{"formula": "cubic LuIr4Au", "sg": "F-43m", "xc": "mBEEF", "volume per atom [Å3/atom]": 16}
{"formula": "hexagonal Mg3IrGa3Ge2", "sg": "P-62m", "xc": "r2SCAN+SOC", "volume per atom [Å3/atom]": 18}
{"formula": "wurtzite BeO", "xc": "SG4", "volume per atom [Å3/atom]": 7, "measured": "volume 6.90 Å³/atom (diffraction)"}
{"formula": "cubic PtSi", "sg": "Pm-3m", "xc": "r2SCAN meta-GGA", "volume per atom [Å3/atom]": 14, "measured": "PtSi (Pnma): volume 14.79 Å³/atom (diffraction)"}
{"formula": "rhombohedral ScIn2AlN4", "sg": "R3m", "xc": "mBEEF", "volume per atom [Å3/atom]": 11}
{"formula": "triclinic Ca2HfZrGe2O10", "sg": "P-1", "xc": "DFT (PBEsol)", "remark": "doubtful: the cell's symmetry or starting geometry may have kept it from a lower structure", "volume per atom [Å3/atom]": 13}
{"formula": "hexagonal MnAl5", "sg": "P-62m", "case": "+0.5% equibiaxial strain in (0001)", "xc": "DFT-LDA", "volume per atom [Å3/atom]": 14}
{"formula": "cubic WMo2Cr", "sg": "F-43m", "case": "-2.25% equibiaxial strain in (001)", "xc": "DFT-LDA", "volume per atom [Å3/atom]": 14}
{"formula": "hexagonal ZnTe", "sg": "P63mc", "case": "under 1 GPa", "xc": "Stillinger-Weber (force field)", "volume per atom [Å3/atom]": 28, "measured": "ZnTe (P63mc) at ambient pressure: volume 27.59 Å³/atom (diffraction)"}
{"formula": "rhombohedral Hf3Al2B4", "sg": "R32", "xc": "OFR2", "volume per atom [Å3/atom]": 12}
{"formula": "trigonal Zr2O", "sg": "P-3m1", "xc": "HSE06 hybrid DFT", "volume per atom [Å3/atom]": 16}
{"formula": "monoclinic Al4S4TeSe", "sg": "Cm", "case": "-4.5% equibiaxial strain in (100)", "xc": "rVV10", "volume per atom [Å3/atom]": 22}
{"formula": "Zr3V2NbN6", "sg": "P3m1", "xc": "r2SCAN meta-GGA", "volume per atom [Å3/atom]": 11}
{"formula": "tetragonal Bi3O4I", "sg": "P4/mmm", "xc": "DFT (PBEsol)", "volume per atom [Å3/atom]": 19}
{"formula": "face-centered cubic Pd", "xc": "EAM (force field)", "volume per atom [Å3/atom]": 15, "measured": "volume 14.71 Å³/atom (diffraction)"}
{"formula": "BaVPO6", "sg": "P312", "xc": "DFT (PBEsol)", "volume per atom [Å3/atom]": 13, "measured": "BaVPO6 (P21/c): volume 13.70 Å³/atom (diffraction)"}
{"formula": "orthorhombic Li3Lu2ScPt3Pb3", "sg": "Imm2", "xc": "r2SCAN meta-GGA", "volume per atom [Å3/atom]": 19}
{"formula": "orthorhombic LaLu3O6", "sg": "Pmn21", "case": "+1% equibiaxial strain in (100)", "xc": "DFT (PBEsol)", "volume per atom [Å3/atom]": 13}
{"formula": "orthorhombic Sr2Bi3", "sg": "Immm", "xc": "HSE06 hybrid DFT", "volume per atom [Å3/atom]": 36, "measured": "Sr2Bi3 (Pnna): volume 35.03 Å³/atom (diffraction)"}
{"formula": "cubic GeSi7", "sg": "P-43m", "case": "ε_[111] = +2.4%, uniaxial", "xc": "Tersoff (force field)", "volume per atom [Å3/atom]": 21}
{"formula": "Zn2Y2Cu2As3P", "sg": "Cm", "case": "-1% biaxial strain in the (001) plane", "xc": "r2SCAN meta-GGA", "volume per atom [Å3/atom]": 19}
{"formula": "orthorhombic TiNbRu4Al2", "sg": "Pmm2", "xc": "r2SCAN meta-GGA", "volume per atom [Å3/atom]": 15}
{"formula": "Heusler HfRh2Al", "xc": "PET-OMat-S (machine-learned potential)", "volume per atom [Å3/atom]": 16}
{"formula": "tetragonal RbCuS", "sg": "I4/mmm", "case": "I-4m2 symmetry prior to optimization", "xc": "DFT (PBEsol)", "volume per atom [Å3/atom]": 32}